At the PET-OMat-S (machine-learned potential) level, a neutral P-on-Ga antisite (PGa) (next to 1 P and 3 Sb) in trigonal Ga3PAsSb (space group #156) (24-atom supercell, referenced to the pure elements) shows a defect formation enthalpy ΔHf of 1.53 eV.

As measured, NaCl (Fm-3m) has a volume of 22.43 Å³/atom (diffraction). At the r²SCAN level, B1 NaCl shows a cell volume per atom of 21.8 Å³ per atom.

According to SevenNet-l3i5 (machine-learned potential), Mg2SSe (space group P4/mmm) has a ΔEf of -1.29 eV/atom.

According to WC, orthorhombic TiSi (010) (space group #65) (t_film = 14.6 Å) (remark: doubtful: it includes the strain energy of another functional's geometry) has an E_surf of 1.38 J/m^2.

At the GGA-PBE level, rhombohedral GaAl4As3Sb2 (11-20) (space group #160) (t_film = 6.3 Å) shows an EA of 4.87 eV.

Measurements on CoFe (Pm-3m) find a saturation moment per atom of 2.5 μB (0 K). At the GGA-PBEsol level, monoclinic CoFe (space group #11) shows a net magnetization of 2.20 μ_B/atom.

According to GGA-PBE, the (110) face of galena (PbS) (space group #225) (t_film = 8.3 Å) (remark: doubtful: it includes the strain energy of another functional's geometry) has an E_surf of 0.34 J/m^2.

At the r²SCAN+rVV10 level, trigonal ScAlN2 (11-20) (space group #156) (t_film = 10.0 Å) shows a VBM depth below vacuum of 4.47 eV.